Calculated properties

BLYP gives Cs$_{2}$NbO$_{3}$F (space group I4mm, #107) (same cell size and shape as Rb$_{2}$NbO$_{3}$F) a reciprocal of the direction-averaged inverse hole effective mass of 1.678 m_e.
HSE06 gives the Cu-Ir-In compound Cu$_{3}$IrIn$_{8}$ (space group Pm$\bar{3}$m, #221) (under 4.5 GPa pressure) a calculated VBM–CBM gap of 0.00 eV.
WC gives YNiMn (space group Pmma) (remark: doubtful: it includes the strain energy of another functional's geometry) a formation enthalpy of -0.04 eV per atom.
WC gives the Co-Ni-Hg compound CoNi$_{2}$Hg (space group P4/mmm, #123) a calculated VBM–CBM gap of 0.00 eV.
MACE-MPA-0 (machine-learned potential) predicts that the Cr-Co compound CrCo (space group Pm$\bar{3}$m, #221) (same cell size and shape as CrAl) has a bulk elastic modulus of 88 GPa.
r²SCAN gives MgMnAu2 (space group Fm-3m) a lowest zone-center optical phonon frequency (negative if imaginary) of 73.56 cm-1.
LDA gives Al$_{2}$GaP$_{2}$As (space group I4mm, #107) a mean atomic volume of 16.7 A^3/atom.
MACE-MPA-0 (machine-learned potential) gives monoclinic Ba$_{2}$BiTaO$_{6}$ a formation enthalpy of -2.70 eV per atom.
EAM (force field) gives the Co-Pt-Ni compound Co$_{2}$Pt$_{3}$Ni$_{3}$ (space group Cm, #8) (remark: without LO-TO splitting) a highest-frequency Γ mode without LO–TO splitting of 287 cm-1.
rev-vdW-DF2 gives Bi2OS2 (space group P4/nmm) (at 2 GPa) a mean atomic volume of 21.3 A^3/atom.
HISS predicts that the Ta-Mn-Pt compound Ta$_{2}$MnPt$_{9}$ (space group P4/mmm, #123) (same cell size and shape as Zr$_{2}$MnPt$_{9}$) has a density of states within about 0.4 eV of the Fermi energy of 0.150 states/eV per atom, a spin polarization ratio near the Fermi energy of 1.54 % and a highest spin moment of any atom of 4.620 μ_B.
mBEEF gives downeyite (selenium dioxide) a lowest photon energy hν with α ≥ 10 μm⁻¹ of 4.385 eV, a reflectance R at λ = 589 nm of 13.13 %, a real refractive index (589 nm) of 2.136, an absorption index k at 589 nm of 0.000, a real refractive index (193 nm) of 1.884 and an absorption index k at 193 nm of 1.177. Measurements on it find a refractive index of 1.76 (at 589 nm).
LAK predicts that WCoNi2Al4 (space group P4/mmm) has a calculated VBM–CBM gap of 0.00 eV.
PBEsol predicts that the Ba-Pd compound BaPd (space group Pnma, #62) has a theoretical density of 6.879 g/cm³, an average distance from each atom to its closest neighbor of 3.036 Å, a lattice constant b of 4.592 Å, a c of 6.170 Å and an average Pd-site bond length (9 nearest neighbors) of 3.190 Å.
HSE06 predicts that ScGe$_{2}$ (scandium digermanide) (space group Cmcm, #63) (ε$_{biax}$ = -2.4% in the (001) plane) has a density of states within about 0.2 eV of the Fermi energy of 0.288 states/eV per atom, an E$_{strained}$ − E$_{unstrained}$ of 12.19 meV atom⁻¹ and a ⟨σ$_{∥}$⟩ (tension positive) of -4.727 GPa.
SCAN gives iridium germanide (IrGe) (space group P6$_{3}$/mmc, #194) (remark: doubtful: it includes the strain energy of another functional's geometry) a formation enthalpy of -0.33 eV per atom. Measurements on IrGe (Pnma) find a formation enthalpy of -66.2 kJ/mol (by direct synthesis calorimetry).
N12 predicts that In$_{6}$PBi$_{2}$Sb$_{3}$ (space group Cm, #8) has a formation enthalpy of 0.02 eV per atom.
RPA@r2SCAN predicts that the Ca-Pb compound CaPb$_{2}$ (space group R$\bar{3}$m, #166) has a formation enthalpy of -0.30 eV per atom.
PET-OMat-S (machine-learned potential) gives lutetium manganese selenide (LuMn$_{6}$Se$_{8}$) (space group Fm$\bar{3}$m, #225) (uniaxially strained by +2% along [111]) (remark: not the ground state) an E$_{strained}$ − E$_{unstrained}$ of 1.096 meV atom⁻¹ and a uniaxial stress (tension positive) of 0.577 GPa.
HSE06 predicts that TiFeSe₂F₂ (space group Pm) (remark: doubtful: it includes the strain energy of another functional's geometry) has a formation enthalpy of -1.83 eV per atom.
r2SCAN+D3(BJ)-ATM gives Sn$_{5}$C$_{4}$O (space group R$\bar{3}$m, #166) a mean atomic volume of 13.8 A^3/atom.
SOGGA predicts that Cd$_{2}$TeSO$_{8}$ (space group P$\bar{4}$m2, #115) (under 0.5 GPa pressure) (remark: doubtful: the cell may not be fully relaxed) has a calculated smallest direct gap of 2.114 eV.
r²SCAN predicts that cesium silver oxide (CsAgO$_{2}$) (space group Pmmm, #47) has an electron band mass of 0.88 m_e.
PBEsol+D3(BJ) gives C22F14 (space group C2/m) (remark: doubtful) a reciprocal of the direction-averaged inverse hole effective mass of 1.215 m_e.
SevenNet-l3i5 (machine-learned potential) gives brownmillerite-type Sr$_{2}$In$_{2}$O$_{5}$ (ε$_{biax}$ = +1.6% in the (100) plane) a mean atomic volume of 16.4 A^3/atom. In the lab, unstrained Sr2In2O5 (Ima2) shows a volume of 15.46 Å³/atom (diffraction).
LDA gives Sn$_{4}$C$_{3}$O (space group R$\bar{3}$m, #166) a calculated VBM–CBM gap of 0.00 eV.
PBEsol gives N1 Ni1 Pt1 Ru2 (space group P4/mmm, #123) (under 10 GPa) a density of states within about 0.2 eV of the Fermi energy of 1.202 states/eV per atom, a Hill-averaged shear modulus G$_{H}$ of 126.7 GPa, a Hill Young's modulus E$_{H}$ of 338.6 GPa, a single-crystal elastic constant C11 of 604.8 GPa, a single-crystal elastic constant C12 of 240.8 GPa and a single-crystal elastic constant C13 of 237.3 GPa.
SevenNet-l3i5 (machine-learned potential) predicts that the Fe-Ir-Rh-Pt compound Fe$_{2}$IrRh$_{3}$Pt$_{3}$ (space group Cm, #8) (ε$_{biax}$ = +0.5% in the (010) plane) (remark: not the ground state) has a mean atomic volume of 14.3 A^3/atom.
r²SCAN predicts that MgZnSiAl$_{2}$ (space group I4mm, #107) has a mean atomic volume of 17.6 A^3/atom.
PBEsol+DMFT gives TiGe$_{2}$O$_{6}$ (space group P$\bar{3}$1m, #162) a largest long-lived d-shell local moment in the paramagnetic state of 0.041 μ_B and a largest equal-time local magnetic moment of any d shell of 1.131 μ_B.
BKS (force field) predicts that SiO$_{2}$ (silica) (space group I4$_{1}$/amd, #141) (uniaxially strained by +1% along [100]) has an E$_{strained}$ − E$_{unstrained}$ of 0.803 meV atom⁻¹ and a uniaxial stress (tension positive) of 1.253 GPa.
PET-OMat-S (machine-learned potential) predicts that the Cu-Ag-Au-Zn compound Cu$_{6}$AgAuZn$_{4}$ (space group I4/mmm, #139) has a formation enthalpy of -0.06 eV per atom.